First-principles data

Within r²SCAN, molybdenum phosphide (space group P63/mmc, No. 194) (+2% biaxial strain parallel to (0001)) is found to have a lattice constant a of 3.295 Å, a lattice constant c of 6.320 Å, a density of 7.095 g/cm³, a mean distance to the nearest neighbour of 2.473 Å, a shortest distance from Mo to its first shell of neighbours of 2.473 Å and a longest distance from Mo to its first shell of neighbours of 2.473 Å. Measurements on unstrained MoP (P-6m2) find a density of 7.34 g/cm³.
Within r²SCAN, V3Ir2 (space group P4/mmm, No. 123) is found to have a lattice constant a of 2.817 Å, a density of 13.12 g/cm³ and a mean distance to the nearest neighbour of 2.604 Å.
Pd4AuIn (space group C2/m) (-0.8% biaxial strain in the (001) plane) was studied in r²SCAN, where its lattice constant a equals 8.859 Å, its lattice constant b equals 3.918 Å, its lattice constant c equals 5.819 Å, its density equals 12.73 g/cm³, its mean distance to the nearest neighbour equals 2.796 Å and its shortest distance from In to its first shell of neighbours equals 2.791 Å.
CeZnIn (space group P63/mmc, No. 194) was studied in GGA-PBEsol, where its lattice constant a equals 4.765 Å, its lattice constant c equals 6.850 Å, its density equals 7.898 g/cm³ and its mean distance to the nearest neighbour equals 2.914 Å.
YbPtAs (space group P-62m, No. 189) (under 6 GPa pressure) was studied in r²SCAN (remark: doubtful: two programs disagree under PBEsol), where its lattice constant a equals 6.634 Å and its lattice constant c equals 4.200 Å.
Within r²SCAN+D3(BJ), Sn3Pt2S10 (space group P-3m1) is found to have a lattice constant a of 3.611 Å, a lattice constant c of 27.97 Å, a density of 5.607 g/cm³ and a mean distance to the nearest neighbour of 2.493 Å.
Ta6CN5 (space group Amm2, No. 38) was studied in r²SCAN, where its lattice constant a equals 5.829 Å, its lattice constant b equals 9.107 Å, its lattice constant c equals 5.213 Å, its density equals 14.01 g/cm³ and its mean distance to the nearest neighbour equals 2.084 Å.
dihafnium sulfide (space group P63/mmc, No. 194) was studied in r²SCAN, where its lattice constant a equals 3.382 Å, its lattice constant c equals 11.74 Å, its density equals 11.11 g/cm³, its mean distance to the nearest neighbour equals 2.627 Å, its shortest distance from S to its first shell of neighbours equals 2.627 Å and its longest distance from S to its first shell of neighbours equals 2.627 Å. As measured, it has a = 3.37, c = 11.79 Å (X-ray diffraction) and a density of 11 g/cm³ (x-ray).
Within r²SCAN, TiNb2 (space group Cmcm, No. 63) (+1% biaxial strain parallel to (100)) is found to have a lattice constant a of 3.303 Å, a lattice constant b of 13.23 Å, a lattice constant c of 4.889 Å, a density of 7.268 g/cm³, a mean distance to the nearest neighbour of 2.714 Å and a shortest distance from Ti to its first shell of neighbours of 2.767 Å.
Within r²SCAN, Cd3MgS2Te2 (space group Pmm2) (+1.6% biaxial strain in the (100) plane) is found to have a lattice constant a of 4.472 Å, a lattice constant b of 4.350 Å, a lattice constant c of 12.29 Å, a density of 4.729 g/cm³, a mean distance to the nearest neighbour of 2.656 Å and a shortest distance from Mg to its first shell of neighbours of 2.525 Å.
Within r²SCAN, Ti4N3SO (space group Cm, No. 8) (-0.8% biaxial strain parallel to (001)) is found to have a lattice constant a of 9.990 Å, a lattice constant b of 2.976 Å, a lattice constant c of 7.935 Å, a density of 4.436 g/cm³, a mean distance to the nearest neighbour of 2.057 Å and a shortest distance from N to its first shell of neighbours of 2.012 Å.
Within r²SCAN, CaAu5Si2 (space group Immm, No. 71) is found to have a lattice constant a of 4.260 Å, a lattice constant b of 7.138 Å, a lattice constant c of 10.02 Å, a density of 11.79 g/cm³, a mean distance to the nearest neighbour of 2.508 Å and a shortest distance from Ca to its first shell of neighbours of 3.318 Å.